Calculated properties

BaAu (space group P6_3/mmc) / HSE06 / V/N 41.9 Å3/atom; vs experiment: BaAu (Pnma): volume = 32.83 Å³/atom (diffraction)
Ag2HgSiSTe3 (space group Cm) / r²SCAN+SOC / theoretical lowest direct band-gap energy E_dir 0.612 eV
rock-salt ScSe (space group Fm-3m), +1% biaxial strain in the (001) plane / r2SCAN / D_calc 4.968 g/cc / nearest-neighbor distance averaged over all atoms 2.724 Å / minimum distance from Sc to its nearest neighbors 2.724 Å / d_max from Sc to its first coordination shell 2.757 Å / out-of-plane strain ε_⊥ for the (001) orientation -0.222 %
RuNiAgAl2 (space group I4mm), (001) plane strained biaxially by +0.75% / r2SCAN / theoretical band gap E_g 0.00 eV
NiSiGe (space group Pmn21) / r2SCAN / lowest q = 0 optical phonon frequency ν_opt (minus sign if imaginary) 62.09 cm^-1
Ta2VC3 (space group P-3m1) / PBEsol / stiffness matrix element C33 558.3 GPa / stiffness matrix element C44 253.0 GPa / direction-averaged Drude plasma frequency 5.538 eV / ω_p (basal plane) 5.531 eV / c-axis Drude plasma frequency 5.552 eV / (ρλ)_avg over directions 8.867 10⁻¹⁶ Ω m²
α-RbN3 (space group I4/mcm) / vdW-DF-cx / formation energy per atom -0.42 eV per atom; vs experiment: formation enthalpy = -0.42 kJ/mol (298 K)
Ba2SrNa (space group F-43m) / rMS-RPBEl / formation energy per atom 0.08 eV per atom
Mg2ZnSTe2 (space group Imm2) / PBEsol / shear modulus (VRH average) 15.25 GPa / isotropic Young's modulus in the Voigt–Reuss–Hill (VRH) scheme 41.24 GPa / isotropic Poisson ratio (VRH) 0.352 / longitudinal wave velocity of the polycrystalline aggregate 4.088 km/s / transverse sound velocity v_t of the polycrystalline aggregate 1.954 km/s
Pd9Al2In (space group Immm) / AM05 (remark: doubtful: it includes the strain energy of another functional's geometry) / formation energy per atom -0.56 eV per atom
Hf4CB3 (space group Pm-3m) / HSE06 / lowest q = 0 optical phonon frequency ν_opt (minus sign if imaginary) 131.5 cm^-1
Ba2CuSi (space group R3m) / HSE06 (remark: without LO-TO splitting) / highest Γ-point phonon frequency 227 cm^-1
Ag2InBS4 (space group I-4) / r2SCAN / electron effective mass m* 0.20 mₑ
AuCoS2 (space group P6_3/mmc) / r²SCAN+rVV10 (remark: doubtful: it includes the strain energy of another functional's geometry) / formation energy per atom -0.50 eV per atom
ordered In0.5Al0.5Sn (space group P4/mmm) / PBEsol / near-Fermi-level density of states (DOS, window half-width ≈ 0.2 eV) 0.458 states/eV per atom
Cs2AgIrCl6 (space group P-3m1) / PET-OMAD-S (machine-learned potential) / bulk modulus B_0 9 GPa